sulfur (P3$_1$21) by PET-OMat-S (machine-learned potential) → elastic tensor component C$_{44}$ 0.83 GPa, Poisson's ratio (Voigt–Reuss–Hill average) 0.236 [observed: S (amorphous, glassy): Poisson's ratio = 0.379 (273 K)]
SnWS5 (C2) by WC (remark: doubtful: it includes the strain energy of another functional's geometry) → formation energy per atom -0.24 eV/atom
silica (I4$_1$/amd) by PET-OMAD-S (machine-learned potential) → volume 8.6 Å³ per atom [observed: SiO2 (P3221): volume = 12.57 Å³/atom (diffraction)]
YNbSe4 (Cmc21), at 1.5 GPa by PBE → DOS within ~0.4 eV of E$_F$ 0.365 states/eV per atom
Mg3ZnO4 (P4/mmm) by PBEsol → lowest zone-center optical phonon frequency (negative if imaginary) 146.2 cm-1, orientationally averaged electronic relative permittivity ε$_r$,∞ 3.663
C, sheet, -1.6% biaxial strain in its plane by LCBOP (force field) (remark: without LO-TO splitting) → ω$_{max}$(Γ) 1659 cm-1
InGaAlSb$_3$ (Imm2), (100) in-plane biaxial strain of +1% by PBEsol → maximum first-shell bond length around aluminum 2.690 Å, out-of-plane strain normal to (100) -0.615 %
InAlPSb (Pmm2) by PET-OMat-S (machine-learned potential) → volume 28.0 Å³ per atom
TiRuCo2Si8 (P2/m), at 4 GPa by SCAN → DOS within ~0.4 eV of E$_F$ 0.318 states/eV per atom
Ta$_5$CN$_4$ (R-3m), at 3 GPa by PBEsol → DOS within ~0.2 eV of E$_F$ 0.371 states/eV per atom
InB$_5$N$_3$P$_3$ (Amm2) by PBEsol+D3 → hole eff. mass (directional harmonic avg.) 0.126 m_0
Ni3Sb (Pm-3m) by PBEsol → lowest zone-center optical phonon frequency (negative if imaginary) 149.4 cm-1
Ba$_2$BiSbO$_6$ (R-3), (10-10) in-plane biaxial strain of +0.8% by PBEsol → volume 15.6 Å³ per atom [observed: unstrained Ba2BiSbO6 (R-3): volume = 15.66 Å³/atom (diffraction)]
PbSb2O6-type calcium metaantimonate, ε_[1-100] = +2.25%, uniaxial by PBEsol → theoretical energy band gap 2.67 eV [observed: unstrained CaSb2O6 (layered structure, P-31m): band gap = 3.6 eV]
niobium phosphide (I4$_1$md), ε_[001] = +1.5%, uniaxial by PBE → unit cell dimension a 3.329 Å, cell parameter along the c axis 11.62 Å, D$_{calc}$ 6.390 g/cc, mean NN distance 2.547 Å, minimum first-shell coordination distance d$_{min}$ of Nb 2.547 Å, maximum first-shell bond length around niobium 2.551 Å [observed: unstrained NbP (tetragonal, I41md): density = 6.5 g/cm³ (298 K); unstrained NbP (β, NbAs type, I41md): a = 3.334, c = 11.378 Å]
Ca$_3$SnCl$_8$ (P3m1) by LDA → volume 25.9 Å³ per atom
CoAl3 (Pm-3m), +2.4% uniaxial strain along [111] by LDA → volume 13.0 Å³ per atom
V$_2$CoNiSi$_2$ (R3m) by PET-OMat-S (machine-learned potential) (remark: without LO-TO splitting) → ω$_{max}$(Γ) 368 cm-1
Sr$_2$ZrRuO$_6$ (P4/mbm) by LDA → DOS within ~0.4 eV of E$_F$ 0.364 states/eV per atom
Ag4CuNiSn2 (P-4m2) by PET-OMat-S (machine-learned potential) → G$_H$ 17.49 GPa, VRH-averaged elastic modulus E 49.13 GPa, elastic tensor component C$_{11}$ 119.9 GPa, elastic tensor component C$_{12}$ 57.68 GPa, elastic tensor component C$_{13}$ 82.84 GPa, elastic tensor component C$_{33}$ 88.00 GPa
niobium arsenide (I4$_1$md), ε_[100] = -1.5%, uniaxial by PBE → E$_{strained}$ − E$_{unstrained}$ 2.018 meV atom⁻¹, σ (uniaxial, tension positive) -2.618 GPa
Ba$_2$ZrHfO$_6$ (P4/mmm), Pmmm initial structure by MACE-MPA-0 (machine-learned potential) → energy relative to the P4/mmm phase 0.00 meV atom⁻¹
manganese aluminum (Pm-3m) by PBE → volume 13.0 Å³ per atom
L12 Fe3Ni (Pm-3m), +1% uniaxial strain along [001], other dimensions held by WC → net spin moment 1.47 μB/atom
TiSi2-type titanium digermanide, under +4.5% shear between [001] and [010] by PBEsol → DOS within ~0.2 eV of E$_F$ 0.358 states/eV per atom, E$_{strained}$ − E$_{unstrained}$ 6.281 meV atom⁻¹, σ$_{shear}$ 2.884 GPa
Pt$_3$PdSi$_4$ (Pm), (010) in-plane biaxial strain of +1.5% by LDA → volume 14.8 Å³ per atom
TiSiSe2 (Pmm2) by rev-vdW-DF2 (remark: doubtful) → avg. Fermi velocity v$_F$ 3.469 10⁵ m/s
zinc-blende CdTe (F-43m) by r²SCAN → theoretical min. direct gap 1.156 eV [observed: band gap = 1.5 eV (bulk)]
Ni$_2$AsO$_5$ (I4$_1$/amd) by PBE+U → formation energy per atom -1.36 eV/atom
BiAsSe2Te (R3m), on the lattice of BiSbSe2Te by HSE06 → theoretical energy band gap 0.72 eV
half-Heusler TiPtSn (F-43m), (001) in-plane biaxial strain of -1.5% by CHGNet 0.3.0 (machine-learned potential) → E$_{strained}$ − E$_{unstrained}$ 1.090 meV atom⁻¹, average in-plane stress (σ$_{xx}$ + σ$_{yy}$)/2 (tensile > 0) -0.672 GPa
TaW3S6Te2 (P3m1), +1.5% uniaxial strain along [1-100] by PBE+D3(BJ) → unit cell dimension a 3.264 Å, cell parameter along the c axis 25.21 Å, D$_{calc}$ 8.508 g/cc, mean NN distance 2.480 Å, minimum first-shell coordination distance d$_{min}$ of S 2.405 Å, maximum first-shell bond length around sulfur 2.441 Å